Computed values

Q: What does r2SCAN with independent particles and r2SCANh's gap, at long wavelengths give for HgZn5Si6As12 [I-4] (gap: own, wavelength: 800, thickness: 500)?
A: The long-wave refractive index by independent particles is 3.26 and the long-wave birefringence by independent particles is 0.009.

As measured, AlN (P63mc) has a volume of 10.43 Å³/atom (diffraction).
Task: estimate the DFT-r2SCAN result for wurtzite AlN [P63mc, no. 186].
Answer: volume 10.4 Å³/atom

Q: What does DFT-r2SCAN give for AlCo4Fe5 [R-3m, no. 166]?
A: The energy of formation is -0.25 eV/atom.

Task: estimate the HSE06+D3 result for TaZrN3 [R-3, no. 148].
Answer: volume 11.8 Å³/atom

Task: estimate the DFT-r2SCAN result for NiPrSi [I41md, no. 109].
Answer: shear modulus 40 GPa and Young's modulus 105 GPa

Task: estimate the DFT-r2SCAN result for the (10-10) face of In4CaSrAs4 [P-3m1, no. 164].
Answer: surface energy 0.65 J/m2

Q: What does DFT-HSE06 give for Al2Hg2Sb2TeSe [Cmm2, no. 35]?
A: The theoretical band gap is 0.36 eV.

Task: estimate the r2SCAN+rVV10, averaged at 300 K result for CdHg6As4Br6 [Pa-3, no. 205].
Answer: mean hole mass 2.46 mₑ

Task: estimate the r2SCAN with the coupling to phonons result for TmS [Fm-3m].
Answer: Sommerfeld coefficient γ in r2SCAN 3.42 mJ/(mol K²)

Q: What does r2SCAN+U give for K2Mn2VO8As [R3, no. 146]?
A: The energy of formation is -2.14 eV/atom.

Task: estimate the DFT-HSE06 result for Al3Ga2SI9 [P-1, no. 2].
Answer: theoretical least direct gap 3.13 eV

Task: estimate the RPBE against the same mixture relaxed again result for Al6Mg5O14 [C2/m, no. 12] (compare: mixture).
Answer: energy in RPBE above the mixture of its competing phases 49 meV per atom

Task: estimate the G₀W₀@r2SCAN result for WMg6O8 [Cmmm, no. 65].
Answer: theoretical band gap by G0W0 to which the spectrum is moved 2.48 eV and theoretical band gap by G0W0 2.48 eV

Task: estimate the r2SCAN+rVV10 result for Au3AsS3 [R3c, no. 161].
Answer: volume 21.4 Å³/atom

Q: What does the bands' velocities (r2SCAN, with PBEsol's spin-orbit correction) give for ScHf4N4 [I4/m]?
A: The plasma energy in r2SCAN, with any correction for spin-orbit coupling is 4.08 eV.

Q: What does DFT-HSE06 give for HgRb2Ge [C2/m, no. 12]?
A: The theoretical band gap is 0.36 eV.

Q: What does DFT-PBEsol give for the (0001) face of Ga6ON5 [P3m1, no. 156]?
A: The surface energy is 0.39 J/m2.

Task: estimate the r2SCAN+rVV10 result for MoTiH2S2 [Pmc21, no. 26].
Answer: net moment 0.00 μB/atom

Task: estimate the DFT-PBEsol result for Ga3Zr3Hf2 [P63/mcm, no. 193].
Answer: bulk modulus 120 GPa

Q: What does DFT-HSE06 give for Sc4Ga4Ti7GeNb4Sb4O48 [Cm, no. 8]?
A: The theoretical band gap is 3.97 eV.

Task: estimate the DFT-r2SCAN result for the (100) surface of BiTaO4 [P-1].
Answer: surface energy 0.67 J/m2

Q: What does G0W0 with spin-orbit coupling give for AlSeO4F [C2/c, no. 15]?
A: The theoretical band gap is 7.71 eV.

Task: estimate the DFT-r2SCAN result for NiGeO4 [P2/m, no. 10] (nonmagnetic calculation).
Answer: volume 8.9 Å³/atom

Task: estimate the DFT-r2SCAN result for the (311) surface of HfTiTa4O8N4 [P21].
Answer: surface energy 1.47 J/m2

Q: What does r2SCAN+U with independent particles and r2SCAN+U's gap, where absorption reaches 1 per μm give for TcFe2CoO6 [R3, no. 146]?
A: The photon energy at which absorption reaches 1 per μm is 1.46 eV.

Q: What does Boltzmann equation in r2SCAN give for CrAlP2O2N4 [Cm, no. 8] (temperature: 300, grain: 20)?
A: The mean width of the phonons, as a share of their frequency, at 300 K by the Boltzmann equation in r2SCAN is 0.45 % and the share of the lattice thermal conductivity that is tunnelling between modes at 300 K by the Boltzmann equation in r2SCAN is 0.29 %.

Task: estimate the DFT-r2SCAN result for Ir2B [Pnnm, no. 58].
Answer: density 17.91 g/cm³, cohesive energy 6.85 eV/atom and states at Fermi level 0.606 per eV per atom

Q: What does DFT-HSE06 give for CdHgS4 [P21/c, no. 14]?
A: The theoretical least direct gap is 1.60 eV.

Q: What does DFT-r2SCAN give for GaIn2LiF6 [Fm-3m, no. 225]?
A: The density is 5.08 g/cm³, the energy above competing phases is 60 meV/atom and the cohesive energy is 3.92 eV/atom.

Task: estimate the an optimally tuned hybrid (PBE-based, with a spin-orbit correction) result for SrAuO2 [C2/m].
Answer: theoretical excess of the least direct gap over the band gap, by the optimally tuned hybrid 0.00 eV

Q: What does Meep, on r2SCAN with the gap of HSE06 give for SiSeS [P3221, no. 154]?
A: The wire-grid extinction ratio at 193 nm is 50.4 dB and the wire-grid transmittance at 193 nm is 27 %.

Task: estimate the r2SCAN, for the best-conducting or the mean polarisation result for Ba2Mg17 [R-3m].
Answer: energy of the lowest plasmon for the best-conducting or the mean polarisation 10.02 eV